CaCl6Mn [C2] | DFT-r2SCAN | maximum spin magnetic moment on a single atom: 2.994 μ_B
CdPbS4Sn2 [Pm], isolated sheet, 1 layer | r²SCAN+rVV10 (remark: doubtful: a label or description may not fit the structure that was computed) | cell parameter a: 4.070 Å | lattice parameter b: 4.182 Å
Hf4TiSSe9 [Cm] | r²SCAN+D3(BJ) (remark: doubtful) | average electron effective mass: 0.62 m_0
Mo2Se4Te2W, isolated sheet | DFT-r2SCAN (remark: doubtful) | E_vac − E_VBM: 5.59 eV
PtSe6Ta2, Mo_Ta in a sheet, 1 in 6 | DFT-r2SCAN | average DOS within approximately ±0.4 eV of the Fermi level: 0.196 states/eV per atom
CuSiY [P63/mmc] | DFT-r2SCAN | cell parameter a: 4.094 Å | unit cell dimension c: 7.695 Å; vs observed: a = 4.147, c = 7.448 Å (diffraction)
Se8SiTa4 (001) [F-43m], 15.5 Å film | DFT (LDA) | calculated band gap: 0.00 eV
Mo3S2Se6W [P-6m2] | HSE12s | calculated widest DOS gap near the Fermi level E_F: 0.833 eV | calculated occupied-unoccupied gap: 0.833 eV